| Formula | Symmetry | Case | Theory | V/N [Å3/atom] | experiment |
|---|---|---|---|---|---|
| ScInAlN3 | P3m1 | - | WC | 10.7 | - |
| triclinic Ge₄MnO₁₆Zn₇ | P1̄ | - | PBE+U | 12.1 | - |
| orthorhombic AgCl₃Li₂ | Immm | +1.6% biaxial strain in the (100) plane | PBEsol | 18.2 | - |
| monoclinic S₄VW | P2₁/c | at 5 GPa | PBE | 16.6 | - |
| Pb2BiTaO6 | Amm2 | - | PBE | 17.9 | - |
| tetragonal PtSi₃Sm | I4mm | -1% biaxial strain in the (001) plane | PBE | 17.8 | - |
| rhombohedral PbS₃Ti | R3m | +3% uniaxial strain along [11-20] | rev-vdW-DF2 | 22.3 | - |
| rhombohedral AlBiO₃ | R3m | at 2.5 GPa | PBEsol | 10.9 | - |
| MoPb2 | P6222 | - | LDA | 21.0 | - |
| fluorite-type CoSi₂ | - | - | PBE | 12.9 | volume 12.87 Å³/atom (diffraction) |
| In4V2O7 | P-3m1 | - | PET-MAD-S 1.6 (machine-learned potential) | 17.6 | - |
| TiCo | P-6m2 | - | PBE | 13.6 | - |
| orthorhombic H₂O₅SiZn₂ | Imm2 | - | r²SCAN | 11.5 | volume 11.53 Å³/atom (diffraction) |
| trigonal AgAl₂Cu | P3m1 | - | MACE-MPA-0 (machine-learned potential) | 15.5 | - |
| ScInN2 | P4/mmm | +1.2% uniaxial strain along [110] | PET-OMat-S (machine-learned potential) | 12.4 | - |
| cubic Co₂GeMn | Fm3̄m | - | r²SCAN | 11.6 | - |